Compound & Space group & Case & lab value & Method & Remark & Result \\
\hline
LN-type ZnTiO$_{3}$ & - & substitutional Mo impurity at the Ti site, sublattice concentration 1/8 & - & GGA-PBEsol & doubtful: two programs disagree under PBEsol & highest spin magnetic moment among all atomic sites 1.342 μB \\
FrRb$_{3}$Te$_{2}$ & P-4m2 & substitutional P impurity at the Te site, sublattice concentration 1/8 & - & HSE & doubtful: differences from other cells or methods may come from unequal k-meshes, smearings or other settings & highest spin magnetic moment among all atomic sites 0.323 μB \\
davemaoite (CaSiO$_{3}$) & Pm-3m & substitutional W impurity at the Si site, sublattice concentration 1/8 & - & LDA & doubtful: differences from other cells or methods may come from unequal k-meshes, smearings or other settings & highest spin magnetic moment among all atomic sites 1.427 μB \\
(101)-oriented Cu$_{2}$ZrF$_{8}$ surface & I422 & d$_{slab}$ = 4.7 Å & - & r²SCAN & - & highest spin magnetic moment among all atomic sites 0.774 μB \\
(100)-oriented Mn$_{3}$Ni surface & I4/mmm & d$_{slab}$ = 3.5 Å & - & GGA-PBEsol & - & highest spin magnetic moment among all atomic sites 3.748 μB \\
FePd2Ni5 & Pbam & neutral Fe vacancy, 32-atom cell & - & HISS & - & highest spin magnetic moment among all atomic sites 3.549 μB \\
KMoPO$_{5}$Cl & P4/nmm & - & KMoPO5Cl (C2/m): ordered moment = 0.54 μB (for Mo, 1.5 K, neutron powder diffraction) & r2SCAN+SOC & - & highest spin magnetic moment among all atomic sites 0.885 μB; largest orbital moment magnitude on any atom 0.030 μB \\
(100)-oriented zircon-type EuCrO$_{4}$ surface & - & d$_{slab}$ = 3.6 Å & - & r²SCAN & - & highest spin magnetic moment among all atomic sites 6.572 μB \\
(001)-oriented VNbO$_{4}$ surface & I4$_{1}$/a & d$_{slab}$ = 7.6 Å & - & r2SCAN+D3(BJ)-ATM & - & highest spin magnetic moment among all atomic sites 1.574 μB \\
M'-type GdTaO$_{4}$ & - & - & - & r²SCAN & - & highest spin magnetic moment among all atomic sites 6.929 μB \\
CdSnZn$_{2}$Te$_{4}$ & I-4 & substitutional Ga impurity at the Cd site, sublattice concentration 1/4 & - & PBE0 & - & highest spin magnetic moment among all atomic sites 0.225 μB \\
Ba$_{2}$HoTaO$_{6}$ & Fm-3m & - & - & r²SCAN & - & highest spin magnetic moment among all atomic sites 3.881 μB \\
Ca$_{3}$LaTi$_{4}$O$_{12}$ & Pm & substitutional vanadium impurity at the Ti site (site 2 of 2), sublattice concentration 1/8 & - & r²SCAN & doubtful: two programs disagree under PBEsol & highest spin magnetic moment among all atomic sites 1.596 μB \\
TiAl$_{2}$Cl$_{8}$ & C2/c & - & - & vdW-DF2 & - & highest spin magnetic moment among all atomic sites 1.787 μB \\
BaRh$_{2}$F$_{12}$ & P-1 & - & - & rVV10 & - & highest spin magnetic moment among all atomic sites 0.988 μB \\
A-type Y$_{2}$O$_{3}$ & - & substitutional P impurity at the O site (6-fold site), sublattice concentration 1/18 & - & GGA-PBEsol & doubtful: differences from other cells or methods may come from unequal k-meshes, smearings or other settings & highest spin magnetic moment among all atomic sites 0.522 μB \\
RbFeS2O8 & P-3 & neutral S vacancy, 36-atom cell & - & GGA-PBEsol & not the ground state & highest spin magnetic moment among all atomic sites 3.910 μB \\
PdRuF$_{6}$ & R-3 & substitutional Os impurity at the Ru site, sublattice concentration 1/4 & - & GGA-PBEsol & - & highest spin magnetic moment among all atomic sites 1.239 μB \\
FeCuO3 & R-3 & (0001) surface, 4.5 Å film & - & HSE & not the ground state & highest spin magnetic moment among all atomic sites 2.774 μB \\
MoBr3 & Pmmn & - & - & r2SCAN+rVV10 & - & highest spin magnetic moment among all atomic sites 2.043 μB \\
VSe$_{2}$ & P-6m2 & sheet, 1L & - & HSE06+D3 & - & highest spin magnetic moment among all atomic sites 1.213 μB \\
(010)-oriented Rb$_{4}$NiO$_{4}$ surface & C2/m & d$_{slab}$ = 6.3 Å & - & vdW-DF & - & highest spin magnetic moment among all atomic sites 0.971 μB \\
K6Cd6OCl17 & C2 & - & - & GGA-PBEsol & - & highest spin magnetic moment among all atomic sites 0.795 μB \\
YS & - & (001) film, about 11 Å thick, with manganese in place of the outermost yttrium & - & HSE & - & highest spin magnetic moment among all atomic sites 4.426 μB \\